First-principles data

## tetragonal SnGa2MgN4 (I-42m)
DFT (LDA) results
theoretical E_gap: 1.41 eV

## trigonal AcLi2NaP2 (P-3m1)
r2SCAN+D3(BJ) results
theoretical E_gap: 1.21 eV

## tetragonal NiTi2 (I4/mmm), +2.4% (001) biaxial strain, out-of-plane dimension fixed
HISS results
theoretical E_gap: 0.00 eV

## B4 MgO
DFT (LDA) results
theoretical E_gap: 3.45 eV
measured: MgO (Fm-3m): band gap = 7.8 eV

## Na5Al2 (R-3m)
hybrid DFT (HSE06) results
theoretical E_gap: 0.00 eV

## CuAl2-type NiTa2 (I4/mcm)
rMS-RPBEl results
theoretical E_gap: 0.00 eV
measured: band gap = 0 eV (C16, a metal, no gap)

## Ag6AsPS8 (Pm), -1.6% uniaxial strain along [100]
hybrid DFT (HSE06) results
theoretical E_gap: 1.84 eV

## monoclinic CaSe2 (C2/c), keeping the SrSe2 lattice
DD-r2SCANH+SOC results
theoretical E_gap: 1.60 eV

## Pb2Sn2HgS5 (Cm), +1.5% biaxial strain in the (010) plane
hybrid DFT (HSE06) results
theoretical E_gap: 1.08 eV

## Lu3InO4F4 (P1)
WC results
theoretical E_gap: 2.97 eV

## cubic CoMn2Si (F-43m), keeping the Mn2RuSi lattice
PBEsol+DMFT results
theoretical E_gap: 0.00 eV

## InGaSe2I2 (Cm), -0.75% biaxial strain in the (010) plane
HSE06+D3(BJ) results
theoretical E_gap: 1.97 eV

## inverse perovskite PbBa3O, keeping the Ba3SnO lattice
B3PW91 results
theoretical E_gap: 0.00 eV

## rhombohedral AlAgS2 (R-3m)
DD-RSH-CAM results
theoretical E_gap: 2.92 eV
measured: AlAgS2 (chalcopyrite, I-42d): band gap = 3.13 eV

## AgCuF6 (R-3)
DFT (PBEsol) results
theoretical E_gap: 0.15 eV

## rhombohedral BSe (R-3m)
PBEsol0 results
theoretical E_gap: 3.45 eV

## AlNbO4 (P21212)
GW (G0W0 from r2SCAN) results
theoretical E_gap: 3.84 eV

## tetragonal ordered CaCd0.5Zn0.5Te2 (I-4)
r2SCAN+D4 results
theoretical E_gap: 2.53 eV

## α-MoO3
LDA+U results
theoretical E_gap: 2.22 eV
measured: optical gap = 3.1 eV (α, orthorhombic, powder, 298 K, approximate, UV-Vis diffuse reflectance)

## trigonal ordered In1.5Ga1.5As2Bi (P3m1)
DFT (PBEsol) results
theoretical E_gap: 0.00 eV

## monoclinic AlCu4 (C2/m)
hybrid DFT (HSE06) results
theoretical E_gap: 0.00 eV

## monoclinic InSbTe3 (P2_1/m)
PBE0 results
theoretical E_gap: 1.26 eV

## Sc2S3 (Fddd)
rev-vdW-DF2 results
theoretical E_gap: 0.87 eV
measured: band gap = 2.53 eV (powder, diffuse reflection spectroscopy)

## tetragonal Cu3Si (P4/mmm), keeping the Ru3Si lattice
DFT (r2SCAN) results
theoretical E_gap: 0.00 eV